Simulation summary

Ca$_{3}$CdO$_{4}$ (space group No. 221); DFT-PBEsol; density: 4.582 g/cm³; mean distance to the nearest neighbour: 2.377 Å; lattice constant a: 4.755 Å; mean distance from Cd to its 6 nearest neighbours: 2.377 Å; mean distance from Ca to its 6 nearest neighbours: 2.377 Å
rock-salt yttrium monoselenide, (001) plane strained biaxially by -2%; DFT-PBEsol; density: 6.286 g/cm³; mean distance to the nearest neighbour: 2.788 Å; shortest distance from Se to its first shell of neighbours: 2.788 Å; longest distance from Se to its first shell of neighbours: 2.853 Å; strain normal to the (001) plane: 0.301 %
CdPb$_{3}$F$_{8}$ (space group No. 221); DFT-PBEsol; density: 7.687 g/cm³; mean distance to the nearest neighbour: 2.425 Å; lattice constant a: 5.763 Å; mean distance from Pb to its 8 nearest neighbours: 2.533 Å; mean distance from Cd to its 8 nearest neighbours: 2.389 Å
TiTaMoAl$_{5}$ (space group No. 123); DFT-r2SCAN; density: 6.072 g/cm³; mean distance to the nearest neighbour: 2.764 Å; lattice constant a: 3.909 Å; lattice constant c: 8.227 Å; mean distance from the Mo site to its 12 nearest neighbours: 2.812 Å
B3 magnesium telluride; DFT-PBEsol; density: 3.776 g/cm³; mean distance to the nearest neighbour: 2.789 Å; lattice constant a: 6.441 Å; mean distance from the Mg site to its 4 nearest neighbours: 2.789 Å; vs expt.: a = 6.42 Å (zincblende); MgTe (wurtzite, P63mc): density 3.85 g/cm³
alpha-tantalum hemicarbide; DFT-PBEsol; density: 15.21 g/cm³; mean distance to the nearest neighbour: 2.178 Å; lattice constant a: 3.095 Å; lattice constant c: 4.921 Å; mean distance from the Ta site to its 3 nearest neighbours: 2.178 Å; vs expt.: density 15 g/cm³, a = 3.091 Å (α, hexagonal)
zircon-type scandium phosphate; DFT-PBEsol; density: 3.703 g/cm³; mean distance to the nearest neighbour: 1.646 Å; lattice constant a: 6.585 Å; lattice constant c: 5.787 Å; mean distance from the Sc site to its 8 nearest neighbours: 2.201 Å; vs expt.: density 3.7 g/cm³ (tetragonal), a = 6.573, c = 5.792 Å (powder X-ray diffraction)
CdSnSe$_{2}$ (space group No. 115); DFT-r2SCAN; density: 4.844 g/cm³; mean distance to the nearest neighbour: 2.737 Å; lattice constant a: 4.475 Å; lattice constant c: 6.661 Å; mean distance from the Sn site to its 4 nearest neighbours: 2.905 Å
Ti$_{2}$IrAl (space group No. 123); DFT-PBEsol; density: 8.630 g/cm³; mean distance to the nearest neighbour: 2.694 Å; lattice constant a: 3.254 Å; lattice constant c: 5.724 Å; mean distance from the Ir site to its 8 nearest neighbours: 2.677 Å
SrAlGeH (space group P3m1); DFT-PBEsol; density: 4.174 g/cm³; mean distance to the nearest neighbour: 2.120 Å; lattice constant a: 4.228 Å; lattice constant c: 4.837 Å; mean distance from the Sr site to its 3 nearest neighbours: 2.483 Å; vs expt.: a = 4.244 Å (powder diffraction)
gallium phosphide, (001) plane strained biaxially by -1.5%; DFT-PBEsol; density: 4.237 g/cm³; mean distance to the nearest neighbour: 2.341 Å; shortest distance from Ga to its first shell of neighbours: 2.341 Å; longest distance from Ga to its first shell of neighbours: 2.341 Å; strain normal to the (001) plane: 1.327 %; vs expt.: unstrained GaP (cubic -43m, F-43m): density 4130 kg/m³
MgZn2S3 (space group P3m1); DFT-PBEsol; density: 3.428 g/cm³; mean distance to the nearest neighbour: 2.337 Å; lattice constant a: 3.850 Å; lattice constant c: 9.479 Å; mean distance from the Mg site to its 4 nearest neighbours: 2.409 Å
auricupride (AuCu$_{3}$); DFT-PBEsol; density: 12.62 g/cm³; mean distance to the nearest neighbour: 2.622 Å; lattice constant a: 3.708 Å; mean distance from the Au site to its 12 nearest neighbours: 2.622 Å; vs expt.: a = 3.746 Å (polycrystal, X-ray diffraction)
fluorite ceria, (001) plane strained biaxially by +2%; DFT-r2SCAN; density: 6.921 g/cm³; mean distance to the nearest neighbour: 2.376 Å; shortest distance from O to its first shell of neighbours: 2.376 Å; longest distance from O to its first shell of neighbours: 2.376 Å; strain normal to the (001) plane: -1.115 %; vs expt.: unstrained CeO2 (Fm-3m): density 7132 kg/m³ (296 K)
SrWSe$_{4}$ (space group No. 88); DFT-PBEsol; density: 5.616 g/cm³; mean distance to the nearest neighbour: 2.463 Å; lattice constant a: 6.518 Å; lattice constant c: 16.35 Å; mean distance from the Se site to its first shell of neighbours: 2.322 Å
cobalt monoboride (space group No. 221); DFT-PBEsol; density: 7.808 g/cm³; mean distance to the nearest neighbour: 2.128 Å; lattice constant a: 2.457 Å; mean distance from the B site to its 8 nearest neighbours: 2.128 Å; vs expt.: CoB (orthorhombic, Pnma): density 7.25 g/cm³